When InGa5BN7 [No. 160] is calculated with evGW0@r2SCAN, the calculated energy band gap is 1.71 eV.

We ran hybrid DFT (HSE06) on WSnPt2S8 [No. 12] and found that its calculated energy band gap is 0.00 eV.

We ran hybrid DFT (HSE06) on FeBi2F8 [C2/m] (+0.5% biaxial strain in the (001) plane) and found that its calculated energy band gap is 3.17 eV.

When C13H10N4O5 [No. 5] (biaxial ε∥ = +3%, (010) plane) is calculated with HSE06+D3, the calculated energy band gap is 3.01 eV.

We ran AM05 on C14 TaCo2 [No. 194] (biaxial ε∥ = +1%, (0001) plane) and found that its calculated energy band gap is 0.00 eV.

When Au3AsSeS2 [No. 8] is calculated with hybrid DFT (HSE06), the calculated energy band gap is 1.08 eV.

When K2H4CoTe2O10 [No. 2] is calculated with hybrid DFT (HSE06), the calculated energy band gap is 1.71 eV.

We ran hybrid DFT (HSE06) on V2Ni2Au [No. 127] and found that its calculated energy band gap is 0.00 eV.

When PbGe3Se2Te2 [No. 42] (fixed Sn3PbSe2Te2 cell) is calculated with HISS, the calculated energy band gap is 1.10 eV.

We ran DFT-PBEsol on Fe10Si [No. 12] (spin polarization neglected) and found that its calculated energy band gap is 0.00 eV.

We ran DFT-PBEsol on Nb3MoRu2 [No. 123] (biaxial ε∥ = -2%, (001) plane) and found that its calculated energy band gap is 0.00 eV.

When Sb2RuFeO6 [No. 8] (-4.5% [100] uniaxial strain, lateral dimensions fixed) is calculated with DFT (r2SCAN), the calculated energy band gap is 0.00 eV.

We ran WC on FeB [No. 187] (uniaxial strain ∥ [1-100]: +1.5%) and found that its calculated energy band gap is 0.00 eV. Experiment gives unstrained FeB (Pnma) a band gap of 0 eV (a metal, no gap).

We ran hybrid DFT (HSE06) on PbSn2Mg2Te5 [No. 107] (uniaxial strain ∥ [110]: +2%) and found that its calculated energy band gap is 0.71 eV.

When stannite Cu2HgGeS4 [No. 121] is calculated with HISS, the calculated energy band gap is 1.65 eV. Experimentally, Cu2HgGeS4 (high-temperature orthorhombic, Pmn21) has a band gap of 1.6 eV.

We ran DFT-PBEsol on Y3TlC [No. 221] (fixed Sc3TlC cell) and found that its calculated energy band gap is 0.00 eV.

We ran LAK on Si3GeSn2 [P3m1] (-3% biaxial strain in the (0001) plane, other dimensions held) and found that its calculated energy band gap is 0.00 eV.

We ran hybrid DFT (HSE06) on UAuP2 [No. 139] and found that its calculated energy band gap is 0.00 eV.

When SrCa3Co2Ag2N2 [No. 69] is calculated with hybrid DFT (HSE06), the calculated energy band gap is 0.00 eV.

We ran BEEF-vdW on TaTi [P4/nmm] (-1.5% biaxial strain in the (100) plane) and found that its calculated energy band gap is 0.00 eV.

We ran hybrid DFT (HSE06) on Mg2LaAs2 [P-3m1] (+4.5% biaxial strain in the (0001) plane, other dimensions held) and found that its calculated energy band gap is 0.00 eV.

We ran LAK on CSe2 [P42/mnm] (+0.75% shear strain between [110] and [001]) and found that its calculated energy band gap is 2.65 eV.

When LiPAsN [I212121] is calculated with BEEF-vdW, the calculated energy band gap is 0.79 eV.

When LaCdPO [No. 166] is calculated with DFT (r2SCAN), the calculated energy band gap is 1.62 eV.

We ran hybrid DFT (HSE06) on TiCoNiCu [No. 47] and found that its calculated energy band gap is 0.00 eV.

We ran HSE06+D3 on ZrS3 [No. 63] (+1.5% [001] uniaxial strain, lateral dimensions fixed) and found that its calculated energy band gap is 1.98 eV. Experimentally, unstrained ZrS3 (ZrSe3 type, P21/m) has an optical gap of 2.08 eV (single crystal, indirect exciton gap, E perpendicular to b, optical absorption).

When InGaS3 [No. 160] is calculated with r2SCAN+rVV10, the calculated energy band gap is 0.63 eV. Measurements on InGaS3 (P61) find a band gap of 2.73 eV (imaging spectroscopic ellipsometry).

We ran hybrid DFT (HSE06) on La8Bi2Te4SeS [C2/m] and found that its calculated energy band gap is 0.00 eV.

When Mn4CoIr3 [No. 139] is calculated with DFT (r2SCAN), the calculated energy band gap is 0.00 eV.

When C12H16CdN2O8 [No. 12] is calculated with r2SCAN0, the calculated energy band gap is 5.88 eV.

When Sn3GeO8 [No. 47] (biaxial ε∥ = +0.5%, (010) plane) is calculated with DFT (r2SCAN), the calculated energy band gap is 1.44 eV.

We ran hybrid DFT (HSE06) on Li4Co3IrTe8 [No. 166] and found that its calculated energy band gap is 0.34 eV.